formula & symmetry & case & method & remark & result & experimental value \\
\hline
Ti$_5$Sn$_3$ & #193 & - & DFT (r2SCAN) & - & magnetization M 0.00 Bohr magnetons per atom & - \\
skutterudite CeRu₄Sb₁₂ & - & - & DFT (r2SCAN) & - & B$_0$ 103 GPa & bulk modulus = 96.6 GPa (filled skutterudite, single crystal, 4.2 K, ultrasonic phase comparison) \\
C15 ZrCo$_2$ & #227 & - & DFT (r2SCAN) & - & volume 14.0 A^3/atom & volume = 13.89 Å³/atom (diffraction) \\
HgSO$_4$·H$_2$O & #33 & - & r2SCAN+rVV10 & - & B$_0$ 56 GPa & - \\
YNi$_2$Ge$_2$ & #139 & - & DFT (r2SCAN) & - & volume 15.9 A^3/atom & - \\
TlBi2F7 & P21/c & (001) surface & r2SCAN+rVV10 & - & γ$_{surf}$ 0.29 J/m2 & - \\
Ca$_2$SnGe$_2$ & #127 & - & r2SCAN+rVV10 & - & volume 24.2 A^3/atom & - \\
Zr$_4$MnCu & #97 & (101) slab & DFT (r2SCAN) & - & γ$_{surf}$ 1.73 J/m2 & - \\
CsMgH$_3$ & #166 & - & DFT (r2SCAN) & - & ΔE$_f$ -0.34 eV per atom & - \\
Rb$_3$Au$_2$Br & #139 & - & DFT (r2SCAN) & - & magnetization M 0.00 Bohr magnetons per atom & - \\
KBaP3O9·3H2O & P-1 & - & r2SCAN0 & - & magnetization M 0.00 Bohr magnetons per atom & - \\
Co4GaGe3 & R3 & (11-23) surface & DFT (r2SCAN) & - & γ$_{surf}$ 1.59 J/m2 & - \\
Mn$_3$Pd$_7$ & #12 & (40-1) slab & DFT (r2SCAN) & - & γ$_{surf}$ 1.77 J/m2 & - \\
Sc$_4$In$_2$O$_9$ & #165 & - & DFT (r2SCAN) & - & ΔE$_f$ -3.14 eV per atom & - \\
Th2S3-type titanium(III) oxide & - & - & r2SCAN+U & - & shear modulus G 137 GPa; Young's modulus E 338 GPa & Ti2O3 (R-3c): shear modulus = 94.5 GPa \\
zinc-blende CdSe & F-43m & (331) surface & DFT (r2SCAN) & may be polar & γ$_{surf}$ 0.53 J/m2 & - \\